Simulation summary

In the lab, Ba2BiTaO6 (R-3) shows a band gap of 3.2 eV (film, 40 nm, optical absorption). HSE gives Ba2BiTaO6 (space group R-3) (at 6 GPa) a theoretical direct gap Eg,dir of 3.501 eV and a median energy of optical excitations of 8.903 eV.